With hybrid DFT (HSE06), we obtain for MgFeCr4O8 (F-43m) (remark: the magnetic order is undecided) a largest local moment of 3.31 Bohr magnetons, a net magnetization of 0.16 T and an energy advantage of parallel spin alignment over the best alternative arrangement of -35 meV per magnetic atom.
With r2SCAN+U, we obtain for Sr2MnSnO6 (Fm-3m) a largest local moment of 2.58 Bohr magnetons, a net magnetization of 0.00 T and an energy advantage of parallel spin alignment over the best alternative arrangement of -10 meV per magnetic atom.
With DFT (r2SCAN), we obtain for Mn2Pb (Cmcm) a largest local moment of 4.19 Bohr magnetons, a net magnetization of 0.00 T, an unsigned degree of spin polarisation at EF of 0.00 % and an energy advantage of parallel spin alignment over the best alternative arrangement of -83 meV per magnetic atom.
With DFT (r2SCAN), we obtain for Y12MgCo5 (Immm) a largest local moment of 1.50 Bohr magnetons, a net magnetization of 0.00 T, an unsigned degree of spin polarisation at EF of 0.00 % and an energy advantage of parallel spin alignment over the best alternative arrangement of -21 meV per magnetic atom.
With DFT (r2SCAN), we obtain for Mn2Fe5 (P-1) a largest local moment of 3.58 Bohr magnetons, a net magnetization of 1.73 T, an unsigned degree of spin polarisation at EF of 28 % and an energy advantage of parallel spin alignment over the best alternative arrangement of -11 meV per magnetic atom.
Calculations on MnGa4 (Im-3m) with DFT (r2SCAN) yield a largest local moment of 1.90 Bohr magnetons, a net magnetization of 0.00 T, an unsigned degree of spin polarisation at EF of 0.00 % and an energy advantage of parallel spin alignment over the best alternative arrangement of -148 meV per magnetic atom. As measured, it has an ordered moment of 0.8 μB (for Mn, at 1.5 K, by neutron powder diffraction, on a polycrystal).
Calculations on Fe5CoGa2 (Pbam) with DFT (PBEsol) yield a largest local moment of 2.40 Bohr magnetons, a net magnetization of 1.64 T, an unsigned degree of spin polarisation at EF of 68 % and an energy advantage of parallel spin alignment over the best alternative arrangement of 106 meV per magnetic atom.
Calculations on Ga2IrO6 (P42/mnm) with DFT (r2SCAN) yield a largest local moment of 0.35 Bohr magnetons, a net magnetization of 0.00 T, an unsigned degree of spin polarisation at EF of 0.00 % and an energy advantage of parallel spin alignment over the best alternative arrangement of -16 meV per magnetic atom.
Calculations on ErFeIr (Imma) with DFT (r2SCAN) (remark: 4f moments left out) yield a largest local moment of 2.87 Bohr magnetons, a net magnetization of 0.62 T, an unsigned degree of spin polarisation at EF of 33 % and an energy advantage of parallel spin alignment over the best alternative arrangement of 9 meV per magnetic atom.
With DFT (r2SCAN), we obtain for Ti3Os (Fm-3m) a largest local moment of 1.21 Bohr magnetons, a net magnetization of 0.51 T, an unsigned degree of spin polarisation at EF of 8 % and an energy advantage of parallel spin alignment over the best alternative arrangement of 82 meV per magnetic atom.
With DFT (r2SCAN), we obtain for Cr23C6-type Mo2Co21B6 a largest local moment of 2.12 Bohr magnetons, a net magnetization of 1.03 T, an unsigned degree of spin polarisation at EF of 44 % and an energy advantage of parallel spin alignment over the best alternative arrangement of 20 meV per magnetic atom.
Calculations on Cr(BF4)F (C2/c) with r2SCAN+U (remark: the magnetic order is undecided) yield a largest local moment of 3.10 Bohr magnetons, a net magnetization of 0.49 T and an energy advantage of parallel spin alignment over the best alternative arrangement of 0.0 meV per magnetic atom.
Calculations on C15b ZrNi5 with DFT (r2SCAN) yield a largest local moment of 0.72 Bohr magnetons, a net magnetization of 0.25 T, an unsigned degree of spin polarisation at EF of 60 % and an energy advantage of parallel spin alignment over the best alternative arrangement of 67.1 meV per magnetic atom.
Calculations on Mn3Se2S4 (P21/c) with DFT (r2SCAN) yield a largest local moment of 4.32 Bohr magnetons, a net magnetization of 0.00 T and an energy advantage of parallel spin alignment over the best alternative arrangement of -108 meV per magnetic atom.
Calculations on Li3Zn3Ti6O16 (P21) with r2SCAN+U (remark: the magnetic order is undecided) yield a largest local moment of 0.58 Bohr magnetons, a net magnetization of 0.00 T and an energy advantage of parallel spin alignment over the best alternative arrangement of -1 meV per magnetic atom.
Calculations on ScIn (P4/mmm) with DFT (r2SCAN) (remark: the magnetic order is undecided) yield a largest local moment of 0.40 Bohr magnetons, a net magnetization of 0.00 T, an unsigned degree of spin polarisation at EF of 0.00 % and an energy advantage of parallel spin alignment over the best alternative arrangement of -4 meV per magnetic atom.
Calculations on Ba3CrO5 (I4/mcm) with DFT (r2SCAN) yield a largest local moment of 1.46 Bohr magnetons, a net magnetization of 0.00 T and an energy advantage of parallel spin alignment over the best alternative arrangement of -2 meV per magnetic atom.
With r2SCAN+U, we obtain for Ga4V2O9 (C2/m) a largest local moment of 1.52 Bohr magnetons, a net magnetization of 0.00 T and an energy advantage of parallel spin alignment over the best alternative arrangement of -11.6 meV per magnetic atom.
With r2SCAN+U, we obtain for bixbyite-type Fe2O3 a largest local moment of 3.97 Bohr magnetons, a net magnetization of 0.00 T and an energy advantage of parallel spin alignment over the best alternative arrangement of -126 meV per magnetic atom. Experimentally, it has an ordered moment of 4.02 μB (for Fe, 10 K, neutron powder diffraction). Experimentally, Fe2O3 (γ) has a saturation magnetisation of 0.52 T (298 K).
Calculations on CuMnTeO6 (Pc) with r2SCAN+U yield a largest local moment of 2.67 Bohr magnetons, a net magnetization of 0.25 T and an energy advantage of parallel spin alignment over the best alternative arrangement of -3 meV per magnetic atom.
With DFT (r2SCAN), we obtain for FeSbTe (P21/c) a largest local moment of 1.51 Bohr magnetons, a net magnetization of 0.00 T, an unsigned degree of spin polarisation at EF of 0.00 % and an energy advantage of parallel spin alignment over the best alternative arrangement of -44 meV per magnetic atom.
With DFT (r2SCAN), we obtain for MnIn3 (P42/mnm) a largest local moment of 3.44 Bohr magnetons, a net magnetization of 0.00 T, an unsigned degree of spin polarisation at EF of 0.00 % and an energy advantage of parallel spin alignment over the best alternative arrangement of -216.7 meV per magnetic atom.
Calculations on Bi6IO12 (R-3) with DFT (r2SCAN) (remark: the magnetic order is undecided) yield a largest local moment of 0.11 Bohr magnetons and a net magnetization of 0.04 T.
Calculations on Mn2Ga3 (P4/m) with DFT (r2SCAN) yield a largest local moment of 3.42 Bohr magnetons, a net magnetization of 0.00 T, an unsigned degree of spin polarisation at EF of 0.00 % and an energy advantage of parallel spin alignment over the best alternative arrangement of -84 meV per magnetic atom.
Calculations on VH2 (I4/mmm) with DFT (r2SCAN) yield a largest local moment of 1.31 Bohr magnetons, a net magnetization of 0.00 T, an unsigned degree of spin polarisation at EF of 0.00 % and an energy advantage of parallel spin alignment over the best alternative arrangement of -139 meV per magnetic atom.
Calculations on Magnéli phase V5O9 with r2SCAN+rVV10 yield a largest local moment of 1.28 Bohr magnetons, a net magnetization of 0.59 T and an energy advantage of parallel spin alignment over the best alternative arrangement of 18 meV per magnetic atom.
With hybrid DFT (HSE06), we obtain for Y3VO6 (R-3) (remark: the magnetic order is undecided) a largest local moment of 1.59 Bohr magnetons, a net magnetization of 0.17 T and an energy advantage of parallel spin alignment over the best alternative arrangement of 0.0 meV per magnetic atom.
Calculations on CaMnSe2 (R-3m) with r2SCAN+rVV10 yield a largest local moment of 4.47 Bohr magnetons, a net magnetization of 0.00 T and an energy advantage of parallel spin alignment over the best alternative arrangement of -6 meV per magnetic atom.
Calculations on NaCu3F7 (C2/c) with r2SCAN+U+rVV10 yield a largest local moment of 0.80 Bohr magnetons, a net magnetization of 0.00 T and an energy advantage of parallel spin alignment over the best alternative arrangement of -18 meV per magnetic atom.
Calculations on ilmenite-type MnSnO3 (R-3) with r2SCAN+U yield a largest local moment of 4.21 Bohr magnetons, a net magnetization of 0.00 T and an energy advantage of parallel spin alignment over the best alternative arrangement of -13 meV per magnetic atom.
Calculations on TiAu4 (I4/m) with DFT (r2SCAN) yield a largest local moment of 0.57 Bohr magnetons, a net magnetization of 0.00 T, an unsigned degree of spin polarisation at EF of 0.00 % and an energy advantage of parallel spin alignment over the best alternative arrangement of -13 meV per magnetic atom.
Calculations on NbMoO4 (Cmmm) with DFT (r2SCAN) yield a largest local moment of 1.44 Bohr magnetons, a net magnetization of 0.00 T, an unsigned degree of spin polarisation at EF of 0.00 % and an energy advantage of parallel spin alignment over the best alternative arrangement of -85 meV per magnetic atom.